Calculations on ReB4 [Immm] with optB88-vdW yield a theoretical band gap of 0.00 eV.
With PBEsol, we obtain for In5Sb4Bi [R3m] (uniaxially strained by +2.25% along [0001], zero transverse strain) a theoretical band gap of 0.00 eV.
In the lab, YTaO4 (phase not stated) shows an optical gap of 5.0 eV (luminescence excitation spectrum). Calculations on YTaO4 [Cmmm] with GW (G0W0 from PBE) yield a theoretical band gap of 4.28 eV.
Calculations on PbZn3Se2Te2 [Cm] (+2.4% isotropic strain within the (010) plane) with PBE+D3 yield a theoretical band gap of 0.98 eV.
Calculations on SiSn [R3m] with HSE06 yield a theoretical band gap of 1.03 eV.
Calculations on BaPbHf2O6 [P4/mmm] with r2SCAN yield a theoretical band gap of 3.92 eV.
In the lab, VN (NaCl type, Fm-3m) at ambient pressure shows a band gap of 0 eV (a metal, no gap). With PBE, we obtain for VN [P63mc] (external pressure of 9 GPa) a theoretical band gap of 0.00 eV.
Calculations on GeSi4C5 [R3m] with HSE06 yield a theoretical band gap of 2.61 eV.
As measured, MgZn2O3 (alloy, P63mc) has a band gap of 3.99 eV (film, optical transmission). With HSE06@PBE, we obtain for MgZn2O3 [Imm2] (external pressure of 15 GPa) a theoretical band gap of 3.57 eV.
Calculations on V2Al5 [P4/mbm] (uniaxial [100] strain of -0.5%) with LDA yield a theoretical band gap of 0.00 eV.
Calculations on CrSSe [P2/m] with TPSS (remark: doubtful) yield a theoretical band gap of 0.00 eV.
Experimentally, unstrained BaZr0.5Sn0.5O3 (alloy, Pm-3m) has a band gap of 4.2 eV (UV-vis diffuse reflectance at room temperature). Calculations on Ba2ZrSnO6 [Fm-3m] (+1.2% shear strain between [001] and [110]) with HSE06@PBE yield a theoretical band gap of 6.00 eV.